Computed values

Compound  Symmetry  System  experiment  Functional  Remark  Highest optical phonon frequency at Γ [1/cm]
K₂TlAsCl₆  No. 146  +0.8% biaxial strain parallel to (112̄0)  -  DFT-PBEsol  without LO-TO splitting  254
ReMoS₃Te  No. 156  P = 6 GPa  -  HSE06+D3(BJ)  without LO-TO splitting  500
TiS₂ (titanium disulphide)  No. 186  +2.4% biaxial strain parallel to (0001)  -  r2SCAN+D3(BJ)  without LO-TO splitting  379
Sn2HfGeN4  Cm  -  -  r2SCAN+D3(BJ)-ATM  without LO-TO splitting  793
Cd₃SeTe₂  No. 164  -  -  DFT (LDA)  without LO-TO splitting  140
BaInO₆I  No. 149  -  -  r2SCAN+D3(BJ)-ATM  without LO-TO splitting  697
NbV2Mo  F-43m  -  -  PET-OMAD-S (machine-learned potential)  without LO-TO splitting  279
Mg₂Pb₃  No. 166  +2.4% shear, axes [0001] and [112̄0]  -  DFT-r2SCAN  without LO-TO splitting  205
Co2Fe7  P-31m  -  -  DFT-r2SCAN  doubtful: the cells may be in different spin or electronic states, so their differences needn't come from the stated change; without LO-TO splitting  308
B2 IrAl  -  [001] axis strained uniaxially by -0.75%  -  DFT-PBEsol  without LO-TO splitting  296
WCdInF₆  No. 149  -  -  DFT-PBEsol  doubtful: the cells may be in different spin or electronic states, so their differences needn't come from the stated change; without LO-TO splitting  603
IrNiCuAl  F-43m  -  -  SOGGA11  without LO-TO splitting  299
NiPtF6  R-3  -1.5% biaxial strain in the (10-10) plane  -  DFT-PBEsol  without LO-TO splitting  565
ScAu2NiB  P4/mmm  -  -  DFT-HSE06  without LO-TO splitting  493
PtZn₂Ga  No. 123  -  -  PET-MAD-S 1.6 (machine-learned potential)  without LO-TO splitting  233
Ba₂ScHfO₆  No. 225  -  -  DFT-r2SCAN  without LO-TO splitting  759
Li2Mg2TlGaO6  C2  -0.75% biaxial strain in the (001) plane  -  DFT-PBEsol  without LO-TO splitting  583
LuHfTaO₆  No. 102  -  -  r2SCAN+D3(BJ)-ATM  without LO-TO splitting  833
moissanite-6H (carborundum)  -  +1% biaxial strain parallel to (112̄0)  unstrained SiC (3-layer polytype, F-43m): highest zone-centre phonon = 795 cm⁻¹ (Raman)  DFT-PBEsol  without LO-TO splitting  912
Bi2O2Te  I4/mmm  +1.6% biaxial strain in the (110) plane, other dimensions held  -  MACE-MPA-0 (machine-learned potential)  without LO-TO splitting  395
Na₂SrCdCl₆  No. 225  -  -  DFT-r2SCAN  without LO-TO splitting  302
MgZn₃Se₂Te₂  No. 156  -  -  DFT-r2SCAN  without LO-TO splitting  305
CaPd₅  No. 191  -  -  PET-OMAD-S (machine-learned potential)  without LO-TO splitting  283
Au₂AsPSe₈  No. 5  -  -  r2SCAN+D3(BJ)  without LO-TO splitting  436